HgZn3Se2Te2 [Pmm2], +1.5% uniaxial strain along [100] by Stillinger-Weber (force field) => total energy per atom referenced to zero strain 1.149 meV/atom, uniaxial stress (tension positive) 0.898 GPa
Mn₄InLiO₁₀ [#6] by DFT-r2SCAN => net spin moment 0.75 Bohr magnetons per atom
GaIn₅As₆ [#6], -0.75% biaxial strain in the (010) plane by PET-OMAD-S (machine-learned potential) => average volume per atom 27.1 Å3/atom
AlGaYN₃ [#8], +1.5% uniaxial strain along [001], other dimensions held by HSE06@PBE => calculated lowest direct band-gap energy E_dir 3.989 eV
trigonal Te [P3121], +2% uniaxial strain along [1-100] by PBE+D3 (remark: without LO-TO splitting) => highest Γ-point phonon frequency 138 1/cm; vs expt.: unstrained Te (trigonal, P3121): highest zone-centre phonon = 140 cm⁻¹ (300 K, Raman scattering)
wurtzite GaN [P63mc], +1.5% shear strain between [1-100] and [0001] by PET-OMat-S (machine-learned potential) => lowest optical-branch frequency at the BZ center (negative for an imaginary mode) 143.9 1/cm
CaF2-type cobalt disilicide, -1% biaxial strain in the (001) plane by DFT (LDA) => ρ_calc 5.218 g/cm^3, average distance from each atom to its closest neighbor 2.283 Å, shortest Co–X distance (X in the first shell) 2.283 Å, longest Co bond length in the first coordination shell 2.283 Å, perpendicular strain ε⊥ along the (001) normal 1.228 %; vs expt.: unstrained CoSi2 (cubic, Fm-3m): density = 5 g/cm³
NaAs [#19], at 3 GPa by DFT-PBEsol => directionally averaged hole effective mass (harmonic mean) 0.591 m_e
Fe2SSe [P21/m] by DFT (LDA) => near-Fermi-level density of states (DOS, window half-width ≈ 0.4 eV) 1.008 states/eV per atom, maximum local spin moment 1.670 μ_B
AlGaIn₂S₆ [#187] by SevenNet-0 (machine-learned potential) => bulk modulus B 72 GPa
Al₂ScAs₃ [#187] by DFT-PBE => formation energy -0.55 eV atom⁻¹
Cd₃SeTe₂ [#156], P3m1 order with 17% unlike pairs by HSE06@PBE => calculated lowest direct band-gap energy E_dir 1.047 eV